GaAlS3 in Cmc21 was studied in HSEsol, where its calculated Eg (direct) equals 3.647 eV and its hole effective mass (harmonic mean over directions) equals 1.304 m_e.
An atomically thin sheet of Br2Se2Zr in P-1 (1 layer) was studied in HSEsol, where its calculated Eg (direct) equals 2.305 eV.
Within HISS+SOC, CdHg2S4Zn (100) in I-42m (8.6 Å film) is found to have a calculated Eg (direct) of 2.404 eV.
LaNbO4 (010) in P2/c (5.7 Å film) was studied in hybrid DFT (HSE06), where its calculated Eg (direct) equals 5.928 eV. As measured, LaNbO4 (C2/c) has an optical gap of 4.35 eV (from a fit that allows for excitons, at an unstated temperature, by diffuse reflectance, on a powder).
FPRaZn (101) in P4/nmm (7.6 Å film) was studied in hybrid DFT (HSE06), where its calculated Eg (direct) equals 1.812 eV.
Within WC, HfO8SiTi2 (100) in Imm2 (9.6 Å film) is found to have a calculated Eg (direct) of 1.177 eV.
CeCl6Cs2 (111) in Fm-3m (18.3 Å film) was studied in HISS, where its calculated Eg (direct) equals 4.013 eV.
The (100) surface of Na4InBr5 in I4/m (14.4 Å film) was studied in HISS+SOC, where its calculated Eg (direct) equals 3.225 eV.